DFT results

r2SCAN+rVV10 run on lead hydroxide [Fdd2] finished: volume = 13 Å³/atom
r²SCAN run on Cu3Na3OTe2 [P31m] finished: volume = 20 Å³/atom
GGA-PBEsol run on PaIrGa2 [Cmcm] finished: volume = 18 Å³/atom
r²SCAN run on intermetallic Ba2Ag3Cd [Imm2] finished: volume = 31 Å³/atom
r2SCAN+rVV10 run on potassium tribromide [Pbca] finished: volume = 33 Å³/atom
r²SCAN run on HgHfB2O6 [R-3] finished: volume = 11 Å³/atom
r2SCAN+rVV10 run on AlSnO(BO3) [Pnma] finished: volume = 11 Å³/atom
r²SCAN run on lanthanum hafnium oxide (La2Hf3O9) [Pmma] finished: volume = 14 Å³/atom
r²SCAN run on potassium strontium magnesium iodide (K2SrMgI6) [Cmc2_1] finished: volume = 45 Å³/atom
r²SCAN run on La12PdGa3 [Im-3m] finished: volume = 30 Å³/atom
rev-vdW-DF2 run on ZrNBr [Pmmn] finished: volume = 22 Å³/atom; vs observed: volume 21.37 Å³/atom (diffraction)
r²SCAN run on MoRb3O4F [R3m] finished: volume = 21 Å³/atom